{"compound": "orthorhombic PtSi", "space_group": "Pnma", "system": "at 1.5 GPa", "method": "PBEsol", "atomic volume [Å³ per atom]": 14.8, "measured": "PtSi (Pnma) at ambient pressure: volume = 14.79 Å³/atom (diffraction)"}
{"compound": "C2GeRe4SiY2", "space_group": "Amm2", "system": "-0.8% isotropic strain within the (001) plane", "method": "PBEsol", "length of lattice vector a [Å]": 7.256, "b lattice parameter [Å]": 3.905, "c [Å]": 10.90, "D_calc [g/cm3]": 11.26, "average distance from each atom to its closest neighbor [Å]": 2.195, "minimum distance from Ge to its nearest neighbors [Å]": 2.501}
{"compound": "molybdenum oxide (MoO3)", "system": "sheet, in-plane εxx = εyy = -1.5%", "method": "PBE", "remark": "doubtful: the result may have an error that comes from the set-up or the analysis", "electron effective mass m* [m0]": 0.53}
{"compound": "tantalum oxide (Ta2O5)", "space_group": "Cmmm", "system": "biaxially strained by +1% in the (100) plane, cell otherwise fixed", "method": "PBE", "calculated minimum vertical band gap [eV]": 2.811, "measured": "unstrained Ta2O5 (Amm2): band gap = 4.0 eV (powder, diffuse reflectance)"}
{"compound": "magnesium mercury zinc selenide (MgHg2Zn3Se6)", "space_group": "P31m", "method": "PBE", "remark": "doubtful: it includes the strain energy of another functional's geometry", "E_f [eV atom⁻¹]": -0.56}
{"compound": "HfZrCu intermetallic", "space_group": "I4mm", "method": "r2SCAN", "E_f [eV atom⁻¹]": -0.15}
{"compound": "Sr3Al3Si2TaO14", "space_group": "P321", "system": "on the lattice of Sr3Ga3Si2TaO14", "method": "PBEsol", "incompressibility [GPa]": 90}
{"compound": "tin cadmium sulfide (Sn4CdS5)", "space_group": "I-4m2", "method": "PBEsol", "lowest q = 0 optical phonon frequency ν_opt (minus sign if imaginary) [cm-1]": -83.36}
{"compound": "scandium gallium nitride (ScGa3N4)", "space_group": "Pm-3m", "system": "+1% isotropic strain within the (110) plane", "method": "GFN1-xTB (tight binding)", "lowest q = 0 optical phonon frequency ν_opt (minus sign if imaginary) [cm-1]": 98.35}
{"compound": "indium gallium nitride (In3Ga2N5)", "space_group": "Cm", "method": "PET-OMat-S (machine-learned potential)", "Debye temperature from elastic constants [K]": 454.0}
{"compound": "Gd6PtAg12Al4 intermetallic", "space_group": "Im-3m", "method": "PBE+U", "length of lattice vector a [Å]": 9.939}
{"compound": "T′-CuO4Pr2", "space_group": "I4/mmm", "system": "+0.8% isotropic strain within the (001) plane", "method": "PBE", "atomic volume [Å³ per atom]": 13.6, "measured": "unstrained CuO4Pr2 (I4/mmm): volume = 13.69 Å³/atom (diffraction)"}